Calculated properties

With r2SCAN+rVV10, we obtain for LaLuAl2O6 (Imm2) a me* of 0.81 m₀.
With rev-vdW-DF2, we obtain for InGaS3 (Cmc2_1) (-1% uniaxial strain along [001]) a me* of 0.19 m₀.
Calculations on WMoSSe3 (Pm) (+1.6% uniaxial strain along [010], other dimensions held) with r2SCAN+D3(BJ) (remark: doubtful) yield a me* of 0.71 m₀.
Calculations on C6H5BrN2 (P-1) (at 4 GPa) with rVV10 (remark: doubtful) yield a me* of 1.34 m₀.
With DFT-r2SCAN, we obtain for ordered CaS0.8Se0.2 (C2/m) (remark: doubtful) a me* of 0.42 m₀.
With DFT-r2SCAN, we obtain for ordered Hf0.75Zr0.25O2 (P-4m2) a me* of 1.07 m₀.
Calculations on SnH3Cl (Cmc2_1) with r2SCAN+rVV10 yield a me* of 0.51 m₀.
With DFT-PBEsol, we obtain for wurtzite CdS (P63mc) (+1% biaxial strain in the (10-10) plane) a me* of 0.12 m₀. In experiments on unstrained CdS (hexagonal, P63mc), the electron mass is 0.21 m_e.
With r2SCAN+D3(BJ), we obtain for C4H10F4SiS2 (P2_1/c) a me* of 1.32 m₀.
Calculations on Zn2Ga3AlO8 (R-3m) (+1.8% shear strain between [1-100] and [0001]) with DFT (LDA) yield a me* of 0.27 m₀.
With DFT-PBEsol, we obtain for LiNbS2 (P-6m2) a me* of 0.46 m₀.
Calculations on Bi3SbS3 (P2_1/m) with DFT-r2SCAN yield a me* of 0.16 m₀.
With HSE06+D3, we obtain for 1T-SnSe2 (P-3m1) (+1.5% biaxial strain in the (10-10) plane, other dimensions held) a me* of 0.38 m₀. Experimentally, SnSe2 (P-3m1) has an electron mass of 0.4 m_e (single crystal, effective mass, n-type, uncertainty 0.2).
Calculations on Cd5ZnS5Se (Cm) with DFT (LDA) yield a me* of 0.10 m₀.
Calculations on ordered Si1.5Ge0.5C (Cmc2_1) (-0.5% uniaxial strain along [100]) with DFT-r2SCAN yield a me* of 0.31 m₀.
With r2SCAN+D3(BJ), we obtain for MoSe2 (P-6m2) (at 0.5 GPa) a me* of 0.66 m₀. Experimentally, MoSe2 (1H monolayer, P63/mmc) has an electron mass of 0.8 m_e (monolayer, temperature dependence of Shubnikov-de Haas oscillation amplitude).
Calculations on Li8SnGeO8 (Amm2) with DFT (LDA) yield a me* of 0.59 m₀.
Calculations on TiSHCl (R3m) (-0.8% biaxial strain in the (0001) plane) with DFT (LDA) yield a me* of 1.11 m₀.
With LDA+U, we obtain for CrAlF6 (R-3) a me* of 3.40 m₀.
Calculations on AuScO2 (R-3m) (on the lattice of AgScO2) with mTASK yield a me* of 0.60 m₀.
Calculations on TlPbBr3 (I4/mcm) with DFT-PBEsol yield a me* of 0.21 m₀.
With DFT (LDA), we obtain for LiLuO2 (I4_1/amd) a me* of 0.43 m₀.
Calculations on Cs3Tl2GaO6 (C2/m) with DFT-r2SCAN yield a me* of 0.31 m₀.
Calculations on NiCo2HfO6 (R3) (+1.6% biaxial strain in the (0001) plane) with HISS yield a me* of 1.29 m₀.